{"compound": "TiSc2SiO7", "space_group": "Cm, no. 8", "method": "r²SCAN", "V/N [Å^3/atom]": 12.3}
{"compound": "3R-CuInO2", "method": "MACE-MPA-0+D3(BJ) (machine-learned potential)", "V/N [Å^3/atom]": 14.0, "experiment": "volume = 13.60 Å³/atom (diffraction)"}
{"compound": "Ge2Bi2Te5", "space_group": "Cm", "method": "GGA-PBEsol", "V/N [Å^3/atom]": 31.3}
{"compound": "ZrP2", "space_group": "Pnma, no. 62", "method": "GGA-PBEsol", "V/N [Å^3/atom]": 16.2, "experiment": "volume = 16.69 Å³/atom (diffraction)"}
{"compound": "Sn2GeSi", "space_group": "R3m", "method": "PET-OMat-S (machine-learned potential)", "V/N [Å^3/atom]": 29.0}
{"compound": "SrCaGaTaO6", "space_group": "I-4", "method": "LDA", "V/N [Å^3/atom]": 11.6}
{"compound": "CoTi", "space_group": "Pm-3m, no. 221", "method": "GGA-PBEsol", "remark": "doubtful", "V/N [Å^3/atom]": 12.7}
{"compound": "HfZrTi3N5", "space_group": "Imm2", "method": "GGA-PBEsol", "V/N [Å^3/atom]": 10.3}
{"compound": "WN", "space_group": "P63mc", "method": "GGA-PBE", "V/N [Å^3/atom]": 11.9, "experiment": "WN (P-6m2): volume = 10.23 Å³/atom (diffraction)"}
{"compound": "InGa2AlO6", "space_group": "Cm", "method": "GGA-PBEsol", "V/N [Å^3/atom]": 11.1}
{"compound": "SnSr2SbP2", "space_group": "P4mm, no. 99", "method": "GGA-PBE", "V/N [Å^3/atom]": 29.1}
{"compound": "Ta2C", "space_group": "P-31m, no. 162", "method": "GGA-PBEsol", "V/N [Å^3/atom]": 13.6, "experiment": "Ta2C (P-3m1): volume = 13.77 Å³/atom (293 K, diffraction)"}
{"compound": "chalcopyrite CdSnAs2", "space_group": "I-42d", "method": "LDA", "V/N [Å^3/atom]": 27.1}
{"compound": "yuanjiangite (SnAu)", "method": "GGA-PBE", "V/N [Å^3/atom]": 23.9, "experiment": "volume = 22.35 Å³/atom (diffraction)"}
{"compound": "NiFe2Bi3S8", "space_group": "R3m, no. 160", "method": "GGA-PBE", "remark": "doubtful", "V/N [Å^3/atom]": 22.3}
{"compound": "HgZrS3", "space_group": "R-3c", "method": "GGA-PBEsol", "V/N [Å^3/atom]": 22.2}
{"compound": "Al2LuLaO6", "space_group": "I-42m, no. 121", "method": "GGA-PBE", "V/N [Å^3/atom]": 10.7}
{"compound": "rhombohedral Bi2Te3", "method": "r²SCAN+D3(BJ)", "V/N [Å^3/atom]": 34.9, "experiment": "volume = 33.87 Å³/atom (diffraction)"}
{"compound": "ordered AlSb0.8As0.2", "space_group": "I-4, no. 82", "method": "MACE-MPA-0 (machine-learned potential)", "V/N [Å^3/atom]": 28.4}
{"compound": "TaC", "space_group": "P6_3mc, no. 186", "method": "GGA-PBE", "V/N [Å^3/atom]": 14.1, "experiment": "TaC (Fm-3m): volume = 11.04 Å³/atom (diffraction)"}
{"compound": "pyrite PtP2", "method": "GGA-PBEsol", "V/N [Å^3/atom]": 15.4, "experiment": "volume = 15.40 Å³/atom (diffraction)"}
{"compound": "sphalerite ZnTe", "method": "GGA-PBEsol", "V/N [Å^3/atom]": 27.8, "experiment": "volume = 28.22 Å³/atom (diffraction)"}
{"compound": "tetradymite-type Sb2SeTe2", "method": "LDA", "V/N [Å^3/atom]": 28.9, "experiment": "volume = 30.32 Å³/atom (302 K, diffraction)"}
{"compound": "La2Pd4AsP3", "space_group": "Amm2", "method": "r²SCAN", "V/N [Å^3/atom]": 18.1}